{"formula": "ordered Ge0.5Si0.5O2", "sg": "Cmmm, #65", "case": "at a pressure of 6 GPa", "xc": "PBEsol+D3", "volume per atom [Å³ per atom]": 8}
{"formula": "Fe6NiPd", "sg": "P4/mmm, #123", "case": "(001) in-plane biaxial strain of -3%", "xc": "GGA-PBEsol", "volume per atom [Å³ per atom]": 12}
{"formula": "ordered Si0.5Sn0.5", "sg": "I-4m2, #119", "case": "at a pressure of 6 GPa", "xc": "DFT-LDA", "volume per atom [Å³ per atom]": 20}
{"formula": "Li2TaNbO6", "sg": "R-3", "xc": "GGA-PBE", "volume per atom [Å³ per atom]": 11}
{"formula": "Co9Mg5P7", "sg": "P-6, #174", "xc": "GGA-PBEsol", "volume per atom [Å³ per atom]": 12}
{"formula": "HfSe8SnW2", "sg": "C2/m, #12", "xc": "GGA-PBE", "volume per atom [Å³ per atom]": 25}
{"formula": "rock-salt SrS", "sg": "Fm-3m", "case": "at 6 GPa", "xc": "PET-OMat-S (machine-learned potential)", "volume per atom [Å³ per atom]": 25, "measured": "SrS (Fm-3m) at ambient pressure: volume = 27.27 Å³/atom (diffraction)"}
{"formula": "CsKSe", "sg": "F-43m, #216", "xc": "PET-OMAD-S+D3(BJ) (machine-learned potential)", "volume per atom [Å³ per atom]": 40}